Calculated properties

CaMnNiP2 [I-4m2]
functional: r²SCAN
remark: doubtful: it relaxed to a cell whose proportions differ from the given one's by over 8%
elastic constant C33: 81.70 GPa
elastic constant C44: 36.71 GPa
Poisson's ratio (Hill): 0.255
polycrystalline longitudinal sound velocity: 5.888 km s⁻¹
isotropic aggregate VS: 3.378 km s⁻¹
θD from the mean sound velocity: 449.2 K

trigonal AsGa₆P₄Sb [P3m1, No. 156], germanium on the phosphorus site (site 4 of 4), 1 in 16
functional: HSE06
remark: doubtful
theoretical largest gap near EF: 0.903 eV
total spin magnetic moment of the cell: 0.000 μ_B
max. atomic spin moment ms: 0.000 μ_B

monoclinic AuIn₃Sr₂(010) surface [Cm, No. 8], 7.3 Å film
functional: HSE06
DOS within ~0.2 eV of EF: 0.599 states/eV per atom

orthorhombic Nb₄Pd₅Pt [Amm2, No. 38]
functional: PBEsol
DOS within ~0.4 eV of EF: 0.723 states/eV per atom
mixing energy relative to Nb₂Pt₃ and Nb₂Pd₃ in the I4/mmm structure: 7.920 meV/atom

monoclinic IrNb₄Pd₃Si₄ [Pm, No. 6], neutral antisite palladium on the niobium sublattice (site 2 of 4), 24-atom cell
functional: PBEsol
DOS within ~0.4 eV of EF: 0.527 states/eV per atom

monoclinic Br₂K(010) surface [C2/m, No. 12], 4.9 Å film
functional: PET-OMat-S (machine-learned potential)
surface formation energy: 0.08 J m-2

tetragonal silicon diselenide [P-4m2, No. 115], 2D sheet, 2 layers
functional: SCAN+rVV10
ionisation energy: 5.10 eV

Sb2Sc2Se3Te3 [Cm]
functional: PET-OMAD-S+D3(BJ) (machine-learned potential)
atomic volume: 25.4 A^3/atom

In2AlP3 [C222], neutral P-on-In antisite (site 2 of 3), 48-atom cell
functional: HSE06
average displacement of first-nearest-neighbor atoms away from the defect site: -0.101 angstrom
largest host-atom relaxation distance: 0.106 angstrom

TiAl3-type Pd₃V, niobium on the vanadium site, 1 in 8
functional: HSE06
remark: doubtful: it includes the strain energy of another functional's geometry
energy of substitution: -1.44 eV

monoclinic IrO₄Ta [C2/m, No. 12]
functional: MACE-MPA-0 (machine-learned potential)
remark: without LO-TO splitting
highest-frequency Γ mode without LO–TO splitting: 864 cm⁻¹

Ag3PS4 [Pmn21]
functional: HSE12
theoretical largest gap near EF: 2.595 eV
theoretical E_LUMO − E_HOMO: 2.595 eV
experiment: optical gap = 2.43 eV (at room temperature, by diffuse reflectance)